First-principles data

We ran DFT-r2SCAN on Au4AgIn2Sn in Pmm2 (-2.25% uniaxial strain along [100], other dimensions held) and found that its mean density of states in a window of roughly ±0.2 eV centred on EF is 0.313 states/eV per atom, its elastic strain energy is 3.016 meV/atom and its axial stress under uniaxial loading (tensile positive) is -1.990 GPa.

When beta-magnesium chloride in P-3m1, #164 (+1.5% biaxial (0001) strain at constant perpendicular cell length) is calculated with DFT-PBEsol, the directional harmonic mean hole mass ⟨1/mh*⟩⁻¹ is 1.299 mₑ.

In the lab, unstrained CuO (C2/c) shows a volume of 9.85 Å³/atom (diffraction). We ran PET-OMAD-S (machine-learned potential) on cupric oxide (CuO) in P42/mmc, #131 (under biaxial strain of +1.5% in the (001) plane) and found that its volume is 10.9 Å3/atom.

When Ti2VCN2 in Imm2, #44 is calculated with optB86b-vdW, the mean density of states in a window of roughly ±0.2 eV centred on EF is 0.461 states/eV per atom.

When CuAu-I ordered GaInAs2 in P-4m2 (+0.5% biaxial strain in the (001) plane) is calculated with DFT-PBEsol, the frequency of the lowest Γ-point optical mode (negative values denote imaginary frequencies) is 56.52 1/cm.

We ran DFT-PBEsol on CaFe2ZrO6 in R32, #155 (in the unit cell of CaAl2ZrO6) and found that its total magnetic moment per atom is 0.50 Bohr magnetons per atom.

Experiment gives unstrained CdS (P63mc) a band gap of 2.42 eV (bulk). When wurtzite cadmium sulfide in P63mc, #186 (under biaxial strain of +3% in the (0001) plane) is calculated with HSE06@PBE, the theoretical smallest valence-to-conduction band gap at the same k-point is 1.859 eV.

When TiO2 (phase not stated) is measured, the formation enthalpy is -218 kcal/mol (298 K). When titanium dioxide (TiO2) in P3221, #154 is calculated with DFT (LDA) (remark: doubtful: it includes the strain energy of another functional's geometry), the heat of formation is -3.21 eV/atom.

We ran DFT-PBE on In2GaAlO6 in P-6m2, #187 (-4.5% biaxial (0001) strain at constant perpendicular cell length) and found that its frequency of the lowest Γ-point optical mode (negative values denote imaginary frequencies) is 88.66 1/cm, its mean clamped-ion dielectric constant is 3.991, its static refractive index n(0) averaged over directions is 1.998 and its signed birefringence (nε − nω) is -0.023.

When Pb4SnTe5 in C2/m is calculated with PW91 (remark: doubtful), the electron effective mass is 0.13 mₑ.

When B1 magnesium telluride is calculated with GLLB-SC, the directional harmonic mean hole mass ⟨1/mh*⟩⁻¹ is 0.356 mₑ.

We ran DFT-PBEsol on YAl2N3 in Immm, #71 and found that its theoretical bandgap energy is 1.26 eV.